RbNaClI(110) surface (P4mm), 6.5 Å film
functional: HSE06@PBE
calculated minimum vertical band gap: 4.988 eV

4H-SiC (P63mc)
functional: hybrid DFT (HSE06)
calculated minimum vertical band gap: 4.441 eV
experiment: SiC (cubic, F-43m): smallest direct gap 6.0 eV (300 K)

WSSe (Imm2)
functional: rev-vdW-DF2
calculated minimum vertical band gap: 1.430 eV
experiment: WSSe (alloy, P63/mmc): optical gap 1.77 eV (1 layer, micro-photoluminescence peak)

MgZnSSe(11-20) surface (P3m1), 6.1 Å film
functional: DFT (PBE)
calculated minimum vertical band gap: 2.654 eV